| Crystal | Space group | Case | Functional | Result | lab value |
|---|---|---|---|---|---|
| CdZnS₂ | P4̄m2 | - | LDA | electron band mass 0.12 m_0 | - |
| AuAg2In | P-6m2 | - | PBEsol | ρ_0 × λ (∥ c) 12.46 10⁻¹⁶ Ω m²; Hill-averaged Poisson ratio 0.383; aggregate compressional wave velocity V_P 3.400 km/s; polycrystalline shear wave velocity 1.480 km/s; Debye temperature (elastic) 189.3 K | - |
| AgCuRu | P3m1 | - | r2SCAN | frequency of the lowest Γ-point optical mode (negative values denote imaginary frequencies) 76.27 1/cm | - |
| Al2PSb | P-4m2 | +1.2% uniaxial strain along [110] | PBEsol+D3(BJ) | calculated band gap 0.50 eV | - |
| nickeline (NiAs) | P63/mmc | +0.75% uniaxial strain along [0001] | PBEsol | lattice parameter along the a axis 3.591 Å; lattice parameter c 4.979 Å; ρ_calc 7.983 g/cc; nearest-neighbor distance averaged over all atoms 2.418 Å; shortest bond length from Ni to its first coordination sphere 2.418 Å; distance from Ni to its farthest first-shell neighbor 2.489 Å | unstrained NiAs (NiAs type, P63/mmc): a = 3.6, c = 5.01 Å, density = 7.77 g/cm³ (X-ray density) |
| RuCuAl₂ | P4/mmm | - | MACE-MPA-0 (machine-learned potential) | shear modulus (VRH average) 89.85 GPa; VRH Young's modulus 227.2 GPa; single-crystal elastic constant C11 289.6 GPa; single-crystal elastic constant C12 107.3 GPa; single-crystal elastic constant C13 102.0 GPa; single-crystal elastic constant C33 250.2 GPa | - |
| rock-salt NaF | Fm-3m | +1% biaxial strain in the (001) plane, other dimensions held | mBJ | calculated direct gap E_g,dir 11.01 eV | unstrained NaF (Fm-3m): band gap = 12.0 eV (298 K, approximate value) |
| dicalcium nitride (Ca₂N) | R3̄m | (0001)-plane biaxial strain: +1.5% | PBEsol | in-plane ρλ product 22.17 10⁻¹⁶ Ω m²; ρ_0 × λ (∥ c) 253.3 10⁻¹⁶ Ω m²; E(ε) − E(0) 4.251 meV atom⁻¹; average in-plane stress (σ_xx + σ_yy)/2 (tensile > 0) 1.904 GPa | - |
| MgCuO₂ | P4̄m2 | - | PBEsol | ρ_calc 4.686 g/cc; nearest-neighbor distance averaged over all atoms 1.955 Å; lattice parameter along the a axis 3.601 Å; lattice parameter c 3.275 Å; mean bond length between the Cu site and its 4 nearest neighbours 1.928 Å | - |
| wurtzite magnesium selenide | - | - | PBEsol | polycrystalline shear wave velocity 2.101 km/s; Debye temperature (elastic) 237.3 K | - |
| yellow thallium iodide | - | - | PET-OMAD-S (machine-learned potential) | volume per atom 36.8 A^3/atom | volume = 38.86 Å³/atom (diffraction) |
| antifluorite magnesium stannide | - | at p = 3 GPa | PBEsol | frequency of the lowest Γ-point optical mode (negative values denote imaginary frequencies) 211.7 1/cm | - |